DFT results

Task: estimate the DFT-r2SCAN result for TiCuCoAl in F-43m (on the lattice of TiIrCoAl) (remark: without LO-TO splitting).
Answer: highest zone-center phonon 298 cm-1

Q: What does PET-OMat-S (machine-learned potential) give for Ti₂NbV₂Fe in C2/m (-1.5% biaxial strain in the (100) plane) (remark: without LO-TO splitting)?
A: The highest zone-center phonon is 387 cm-1.

Q: What does DFT-r2SCAN give for CsPbInCl₆ in P312 (-2.4% uniaxial strain along [11-20]) (remark: without LO-TO splitting)?
A: The highest zone-center phonon is 262 cm-1.

Q: What does DFT-PBEsol give for Mg₂Sc₃Cu in P4/mmm (remark: without LO-TO splitting)?
A: The highest zone-center phonon is 259 cm-1.

Task: estimate the HSE06+D3(BJ) result for Sn3S4Se2 in C2/m (-4.5% uniaxial strain along [010], other dimensions held) (remark: without LO-TO splitting).
Answer: highest zone-center phonon 354 cm-1

Task: estimate the DFT-PBEsol result for InWO₄ in Cmmm (remark: without LO-TO splitting).
Answer: highest zone-center phonon 787 cm-1

Q: What does DFT-r2SCAN give for tetragonal HfO₂ (+1.5% biaxial strain in the (110) plane) (remark: without LO-TO splitting)?
A: The highest zone-center phonon is 677 cm-1.
Measurements on unstrained HfO2 (P21/c) find a highest zone-centre phonon of 773 cm⁻¹ (Raman scattering).

Q: What does DFT-r2SCAN give for MgCdZn2S4 in R3m (-1.2% uniaxial strain along [11-20]) (remark: without LO-TO splitting)?
A: The highest zone-center phonon is 385 cm-1.